Formula	Symmetry	Case	Functional	Result	lab value
orthorhombic CuSi<sub>2</sub>N<sub>3</sub>	Imm2, no. 44	-	r2SCAN meta-GGA	E<sub>form</sub> -0.85 eV/atom	-
tetragonal LiMnP	P4<sub>2</sub>/mmc, no. 131	-	r2SCAN+rVV10	maximum local magnetic moment 3.93 Bohr magnetons; magnetization 0.00 T; ferromagnetic stabilization energy relative to the lowest competing magnetic order -368 meV per magnetic atom	-
monoclinic COSCl<sub>2</sub>	P2<sub>1</sub>/c, no. 14	-	r2SCAN+D4	ρ<sub>calc</sub> 2.02 g/cm3; E<sub>compound</sub> − E<sub>competing</sub> phases 97 meV/atom	-
monoclinic K<sub>3</sub>MnSbCO<sub>3</sub>	P2<sub>1</sub>, no. 4	-	r2SCAN meta-GGA	ρ<sub>calc</sub> 3.01 g/cm3; E<sub>compound</sub> − E<sub>competing</sub> phases 55 meV/atom; atomisation energy per atom 4.13 eV/atom	-
Ta2Cr3Fe	R-3m	-	DFT (PBEsol)	E<sub>form</sub> -0.13 eV/atom	-
VO	Pmmn	element: V	PBEsol+U+V (U and V by linear response)	largest magnetic moment on any atom calculated with PBEsol+U+V 2.25 Bohr magnetons	-
trigonal NiGa<sub>2</sub>S<sub>4</sub>	P-3m1, no. 164	-	r2SCAN+rVV10	calculated E<sub>g</sub> (direct) 1.13 eV	smallest direct gap 1.71 eV (0 K, direct absorption edge against temperature)
tetragonal Ti<sub>3</sub>Ni<sub>4</sub>Sb<sub>4</sub>	I-42m, no. 121	-	r2SCAN meta-GGA	E<sub>form</sub> -0.63 eV/atom	-
hexagonal CoO	P6<sub>3</sub>/mmc, no. 194	-	r2SCAN+U	maximum altermagnetic spin splitting 0.86 eV; mean altermagnetic band splitting 0.080 eV; energy by which the lowest altermagnetic ordering is favored over its best non-AM competitor 25.3 meV per magnetic atom	-
orthorhombic LaRh<sub>5</sub>As<sub>3</sub>	Cmcm, no. 63	-	r2SCAN meta-GGA	volume 17.2 Å³ per atom	-
RbAgC2	P42/mmc	-	r2SCAN meta-GGA	E<sub>form</sub> 0.34 eV/atom	-
K2Tl2Al3F13	P21/m	-	r2SCAN+rVV10	E<sub>form</sub> -3.38 eV/atom	-
orthorhombic Ti<sub>2</sub>TcSi<sub>6</sub>	C222, no. 21	-	r2SCAN meta-GGA	volume 13.5 Å³ per atom	-
trigonal NaGd<sub>3</sub>N<sub>2</sub>F<sub>4</sub>	P-3m1, no. 164	-	DFT (PBE)	E<sub>form</sub> -2.68 eV/atom	-
B14Se5	P1	-	r2SCAN+rVV10	ρ<sub>calc</sub> 4.00 g/cm3; E<sub>compound</sub> − E<sub>competing</sub> phases 103 meV/atom; atomisation energy per atom 5.43 eV/atom	-
β-Fe2O(PO4)	I41/amd	-	r2SCAN+U	ρ<sub>calc</sub> 4.11 g/cm3	Fe2O(PO4) (α, Pnma): density 4.039 g/cm³ (single crystal)
trigonal Mg<sub>5</sub>ZnBi<sub>3</sub>Sb	P3m1, no. 156	-	HSE06+D3	volume 25.0 Å³ per atom	-
tetragonal SrSnN<sub>2</sub>	I-42d, no. 122	-	r2SCAN+rVV10	volume 16.7 Å³ per atom	-
tetragonal BaPdGe<sub>3</sub>	I4mm, no. 107	-	r2SCAN meta-GGA	magnetic moment per atom 0.00 μ_B/atom	-
orthorhombic W<sub>3</sub>CP	Cmcm, no. 63	-	r2SCAN meta-GGA	ρ<sub>calc</sub> 15.41 g/cm3; E<sub>compound</sub> − E<sub>competing</sub> phases 271 meV/atom; atomisation energy per atom 6.95 eV/atom; electronic DOS g(E<sub>F</sub>) 0.53 per eV per atom	-
trigonal B<sub>7</sub>O<sub>4</sub>	P-3m1, no. 164	-	r2SCAN+rVV10	volume 9.1 Å³ per atom	-
monoclinic KTlF<sub>4</sub>	P2<sub>1</sub>/m, no. 11	-	r2SCAN meta-GGA	E<sub>form</sub> -2.36 eV/atom	-
tetragonal Li<sub>2</sub>SrAuSb	I4mm, no. 107	-	r2SCAN meta-GGA	volume 24.1 Å³ per atom	-
rhombohedral Sr<sub>4</sub>FeOS<sub>4</sub>	R-3m, no. 166	-	r2SCAN meta-GGA	maximum local magnetic moment 2.84 Bohr magnetons; magnetization 0.00 T; ferromagnetic stabilization energy relative to the lowest competing magnetic order -6 meV per magnetic atom	-